First-principles data

TaOF<sub>3</sub> (Cmcm) by r²SCAN+rVV10 → E<sub>form</sub> -3.5 eV per atom
MgNH (P4/nmm) by hybrid DFT (HSE06) → theoretical VBM–CBM gap 3.2 eV
Zr<sub>2</sub>Ru<sub>3</sub>Si (R-3m) by DFT (r2SCAN) → density 8.91 g/cm³, decomposition energy ΔE<sub>d</sub> (compound minus competing phases) 161 meV/atom, energy of cohesion 6.45 eV per atom, electronic DOS g(E<sub>F</sub>) 0.94 per eV per atom
Ca<sub>2</sub>GeS<sub>4</sub> (Pnma) by r²SCAN+rVV10 with independent particles and HSE06's gap, where absorption reaches 1 per μm (remark: by direct transitions alone, 0.28 eV above the indirect gap) → absorption onset (α = 1 μm⁻¹) 4.00 eV
Ra<sub>3</sub>Pd<sub>2</sub>AgHg<sub>3</sub> (P-62m) by linear response in PBEsol → λ<sub>e</sub>-ph 0.46
InSeI (P3m1) by optB86b-vdW → atomic volume 35 Å3/atom [measured: InSeI (I41/a): volume = 36.45 Å³/atom (diffraction)]
montroydite (HgO) (Pnma) by DFT (r2SCAN) → high-frequency relative permittivity 5.56
takedaite (Ca<sub>3</sub>(BO<sub>3</sub>)<sub>2</sub>) by r²SCAN+rVV10 → E<sub>form</sub> -3.2 eV per atom [measured: formation enthalpy = -3429.1 kJ/mol (298 K)]
Zr2Ni2In (P4/mbm) by DFT-PBEsol → net magnetization 0.0 μB per atom
Ba<sub>2</sub>PbMoO<sub>6</sub> (R3) by PBEsol with ACBN0's U's → bandgap calculated with ACBN0 1.31 eV
Ra<sub>2</sub>ScAsO<sub>6</sub> (Fm-3m) by DFT (r2SCAN) → E<sub>form</sub> -2.7 eV per atom
YScSi<sub>2</sub>H<sub>2</sub> (Amm2) by DFT (r2SCAN) → density 3.85 g/cm³, decomposition energy ΔE<sub>d</sub> (compound minus competing phases) 30 meV/atom, energy of cohesion 4.39 eV per atom, electronic DOS g(E<sub>F</sub>) 0.15 per eV per atom